According to HSE06+D3, monoclinic magnesium metastannate [P21/m] has a volumetric mass density of 4.658 g/cm^3, a mean nearest-neighbour (NN) spacing of 1.962 Å, an a-axis length of 5.701 Å, a lattice parameter b of 3.235 Å, a length of lattice vector c of 7.778 Å and a ∠(a, c) of the conventional cell of 108.3 deg.
At the r²SCAN+rVV10 level, ZrPt2S2Se4 [C2/m] shows a volumetric mass density of 7.212 g/cm^3, a mean nearest-neighbour (NN) spacing of 2.480 Å, an a-axis length of 13.90 Å, a lattice parameter b of 3.679 Å, a length of lattice vector c of 8.049 Å and a ∠(a, c) of the conventional cell of 105.5 deg.
At the DFT-r2SCAN level, SbGa3N2As2 [P3m1] shows a volumetric mass density of 6.138 g/cm^3, a mean nearest-neighbour (NN) spacing of 2.202 Å, an a-axis length of 3.309 Å, a length of lattice vector c of 14.52 Å and a mean bond length between the Sb site and its 4 nearest neighbours of 3.026 Å.
At the DFT-r2SCAN level, rhombohedral In2Al5P3As4 [R3m] shows a volumetric mass density of 3.850 g/cm^3, a mean nearest-neighbour (NN) spacing of 2.447 Å, an a-axis length of 4.037 Å, a length of lattice vector c of 69.41 Å and a mean bond length between the As site and its 4 nearest neighbours of 2.493 Å.
According to DFT-r2SCAN, rhombohedral HgSnS2 [R-3m] has a volumetric mass density of 7.047 g/cm^3, a mean nearest-neighbour (NN) spacing of 2.807 Å, an a-axis length of 4.018 Å, a length of lattice vector c of 38.78 Å and a mean bond length between the Hg site and its 6 nearest neighbours of 2.804 Å.
At the DFT-r2SCAN level, monoclinic AuCuGa2TeSe3 [Cm] shows a volumetric mass density of 6.477 g/cm^3, a mean nearest-neighbour (NN) spacing of 2.447 Å, an a-axis length of 8.047 Å, a lattice parameter b of 8.231 Å, a length of lattice vector c of 7.144 Å and a ∠(a, c) of the conventional cell of 124.1 deg.
According to DFT-r2SCAN, monoclinic AuP2 [P21/c] has a volumetric mass density of 7.477 g/cm^3, a mean nearest-neighbour (NN) spacing of 2.265 Å, an a-axis length of 5.892 Å, a lattice parameter b of 5.081 Å, a length of lattice vector c of 8.077 Å and a ∠(a, c) of the conventional cell of 108.0 deg.
At the DFT-PBEsol level, CaRu2S2O4 [C2] (remark: doubtful) shows a volumetric mass density of 4.692 g/cm^3, a mean nearest-neighbour (NN) spacing of 2.058 Å, an a-axis length of 5.473 Å, a lattice parameter b of 9.398 Å, a length of lattice vector c of 5.145 Å and a ∠(a, c) of the conventional cell of 97.95 deg.
According to DFT-r2SCAN, Na2Hg2TeSe [C2/m] has a volumetric mass density of 5.820 g/cm^3, a mean nearest-neighbour (NN) spacing of 2.686 Å, an a-axis length of 18.83 Å, a lattice parameter b of 5.555 Å, a length of lattice vector c of 7.707 Å and a ∠(a, c) of the conventional cell of 112.3 deg.
According to DFT-r2SCAN, hexagonal YCu2Zn3 [P6/mmm] has a volumetric mass density of 7.293 g/cm^3, a mean nearest-neighbour (NN) spacing of 2.609 Å, an a-axis length of 5.125 Å, a length of lattice vector c of 4.126 Å and a mean bond length between the Cu site and its 6 nearest neighbours of 2.539 Å.
At the DFT-r2SCAN level, ReNi5 [P-62m] shows a volumetric mass density of 12.00 g/cm^3, a mean nearest-neighbour (NN) spacing of 2.497 Å, an a-axis length of 4.329 Å, a length of lattice vector c of 4.089 Å and a mean bond length between the Re site and its 12 nearest neighbours of 2.502 Å.
When TiRhSb (F-43m) is measured, a = 6.088 Å (MgAgAs type). According to DFT-r2SCAN, half-Heusler TiRhSb has a volumetric mass density of 7.947 g/cm^3, a mean nearest-neighbour (NN) spacing of 2.645 Å, an a-axis length of 6.107 Å and a mean bond length between the Sb site and its 4 nearest neighbours of 2.645 Å.
Experiment gives LaCuOS (P4/nmm) a density of 6.14 g/cm³ (measured density) and a = 3.999, c = 8.522 Å (polycrystal, X-ray diffraction). According to DFT-PBEsol, LaCuOS [P4/nmm] has a volumetric mass density of 6.406 g/cm^3, a mean nearest-neighbour (NN) spacing of 2.359 Å, an a-axis length of 3.936 Å, a length of lattice vector c of 8.385 Å and a mean bond length between the La site and its 4 nearest neighbours of 2.339 Å.
According to rVV10, monoclinic CdAsBr [P21/m] has a volumetric mass density of 5.046 g/cm^3, a mean nearest-neighbour (NN) spacing of 2.625 Å and a mean separation ⟨d⟩ between arsenic and its 3 closest neighbors of 2.578 Å.
At the DFT-r2SCAN level, HfNb2C [Cmmm] shows a volumetric mass density of 9.709 g/cm^3, a mean nearest-neighbour (NN) spacing of 2.210 Å, an a-axis length of 4.744 Å, a lattice parameter b of 8.755 Å, a length of lattice vector c of 3.099 Å and a mean bond length between the Nb site and its 2 nearest neighbours of 2.156 Å.
At the DFT-r2SCAN level, hexagonal TaCu3 [P63/mmc] shows a volumetric mass density of 11.72 g/cm^3, a mean nearest-neighbour (NN) spacing of 2.582 Å, an a-axis length of 5.406 Å, a length of lattice vector c of 4.160 Å and a mean bond length between the Cu site and its 12 nearest neighbours of 2.646 Å.
According to DFT-r2SCAN, rhombohedral MgCdZnTe3 [R3m] has a volumetric mass density of 4.979 g/cm^3, a mean nearest-neighbour (NN) spacing of 2.736 Å, an a-axis length of 4.497 Å, a length of lattice vector c of 33.41 Å and a mean bond length between the Te site and its 4 nearest neighbours of 2.766 Å.
According to DFT-r2SCAN, tetragonal VMo [P4/nmm] (periodic 4/4 multilayer) has a volumetric mass density of 8.431 g/cm^3, a mean nearest-neighbour (NN) spacing of 2.647 Å, an a-axis length of 3.085 Å, a length of lattice vector c of 12.16 Å, a mean separation ⟨d⟩ between molybdenum and its 8 closest neighbors of 2.687 Å and a mean separation ⟨d⟩ between vanadium and its 8 closest neighbors of 2.632 Å.
At the DFT-r2SCAN level, orthorhombic MgP2 [Pna21] shows a volumetric mass density of 2.078 g/cm^3, a mean nearest-neighbour (NN) spacing of 2.291 Å, an a-axis length of 9.832 Å, a lattice parameter b of 5.362 Å, a length of lattice vector c of 5.230 Å and a mean bond length between the Mg site and its 4 nearest neighbours of 2.567 Å.
According to DFT-r2SCAN, hexagonal Mg6PtGa2 [P-62m] has a volumetric mass density of 4.652 g/cm^3 and a mean nearest-neighbour (NN) spacing of 2.790 Å.
According to DFT-r2SCAN, tetragonal AgMn2GaTe4 [I-42m] (remark: not the ground state) has a volumetric mass density of 5.287 g/cm^3, a mean nearest-neighbour (NN) spacing of 2.686 Å, an a-axis length of 6.374 Å, a length of lattice vector c of 12.33 Å and a mean bond length between the Mn site and its 4 nearest neighbours of 2.740 Å.
According to DFT-r2SCAN, Sr4MgO5 [I4/mmm] has a volumetric mass density of 4.742 g/cm^3, a mean nearest-neighbour (NN) spacing of 2.346 Å, an a-axis length of 3.582 Å, a length of lattice vector c of 24.83 Å and a mean bond length between the Mg site and its 6 nearest neighbours of 2.403 Å.
According to DFT-r2SCAN, orthorhombic RhGaS [Pmn21] has a volumetric mass density of 6.981 g/cm^3, a mean nearest-neighbour (NN) spacing of 2.344 Å, an a-axis length of 2.923 Å, a lattice parameter b of 5.418 Å, a length of lattice vector c of 6.150 Å and a mean bond length between the Rh site and its 8 nearest neighbours of 2.566 Å.
At the DFT-r2SCAN level, monoclinic MgAsPN4 [Cc] shows a volumetric mass density of 3.543 g/cm^3, a mean nearest-neighbour (NN) spacing of 1.729 Å, an a-axis length of 7.112 Å, a lattice parameter b of 12.59 Å, a length of lattice vector c of 5.217 Å and a ∠(a, c) of the conventional cell of 131.7 deg.
According to DFT-HSE06, monoclinic InAl3P3As [Pm] has a volumetric mass density of 3.386 g/cm^3, a mean nearest-neighbour (NN) spacing of 2.398 Å, an a-axis length of 6.513 Å, a lattice parameter b of 3.972 Å, a length of lattice vector c of 6.892 Å and a ∠(a, c) of the conventional cell of 90.05 deg.
According to DFT-HSE06, monoclinic MgAgInTe3 [Cm] has a volumetric mass density of 5.108 g/cm^3, a mean nearest-neighbour (NN) spacing of 2.783 Å, an a-axis length of 15.18 Å, a lattice parameter b of 4.582 Å, a length of lattice vector c of 6.511 Å and a ∠(a, c) of the conventional cell of 115.3 deg.
According to DFT-r2SCAN, Ti3AuRh2 [P4/mmm] has a volumetric mass density of 9.738 g/cm^3, a mean nearest-neighbour (NN) spacing of 2.706 Å, an a-axis length of 2.954 Å, a length of lattice vector c of 10.68 Å and a mean bond length between the Au site and its 12 nearest neighbours of 2.895 Å.
At the DFT-PBEsol level, orthorhombic Ba2Mn4Pb3Ge [Amm2] (remark: not the ground state) shows a volumetric mass density of 7.893 g/cm^3, a mean nearest-neighbour (NN) spacing of 2.775 Å, an a-axis length of 6.524 Å, a lattice parameter b of 6.528 Å, a length of lattice vector c of 11.74 Å and a mean separation ⟨d⟩ between germanium and its 4 closest neighbors of 2.482 Å.
At the DFT-PBEsol level, rhombohedral ordered Sn0.5Si0.5Pb [R3m] shows a volumetric mass density of 6.902 g/cm^3, a mean nearest-neighbour (NN) spacing of 2.757 Å, an a-axis length of 4.549 Å, a length of lattice vector c of 45.20 Å, a mean separation ⟨d⟩ between silicon and its 4 closest neighbors of 2.734 Å and a mean separation ⟨d⟩ between lead and its 4 closest neighbors of 2.802 Å.
At the DFT-r2SCAN level, hexagonal YZrIn [P63/mmc] shows a volumetric mass density of 6.473 g/cm^3, a mean nearest-neighbour (NN) spacing of 3.077 Å, an a-axis length of 5.270 Å, a length of lattice vector c of 6.293 Å and a mean bond length between the Y site and its 11 nearest neighbours of 3.270 Å.
According to DFT-r2SCAN, Ba2Nb2O7 [C2/m] (at 12 GPa) has a volumetric mass density of 6.045 g/cm^3, a mean nearest-neighbour (NN) spacing of 1.961 Å, a smallest first-neighbour distance of oxygen of 1.816 Å, a longest O–neighbour distance in the first coordination sphere of 2.008 Å and a ΔV/V of -29.98 %.
According to DFT-r2SCAN, tetragonal TiZn2Sb [P4/mmm] has a volumetric mass density of 7.314 g/cm^3, a mean nearest-neighbour (NN) spacing of 2.866 Å, an a-axis length of 4.054 Å, a length of lattice vector c of 4.150 Å and a mean bond length between the Zn site and its 12 nearest neighbours of 2.889 Å.